DFT results

[PBE] cubic argentous oxide: volume = 18.6 Å³/atom; vs experimental value: volume = 17.98 Å³/atom (diffraction)
[PBE+D3(BJ)] SbBiCl4I4 in Pmmm: volume = 33.0 Å³/atom
[PBE+D3(BJ)] trigonal AlGa2N3 in P3m1, #156: volume = 10.6 Å³/atom
[LDA] antifluorite dipotassium telluride: volume = 41.4 Å³/atom; vs experimental value: volume = 45.15 Å³/atom (diffraction)
[SevenNet-l3i5 (machine-learned potential)] MgZn5O6 in Cm, -0.8% biaxial strain in the (001) plane: volume = 12.3 Å³/atom
[RPBE] orthorhombic NaAs in P212121, #19, under an applied pressure of 3 GPa: volume = 23.7 Å³/atom
[PBE+D3(BJ)-ATM] monoclinic ZrPtS4 in P2/m, #10, biaxially strained by -0.8% in the (100) plane: volume = 19.8 Å³/atom
[PET-OMat-S (machine-learned potential)] orthorhombic WMo2Si6 in C222, #21, biaxially strained by +2% in the (010) plane: volume = 14.0 Å³/atom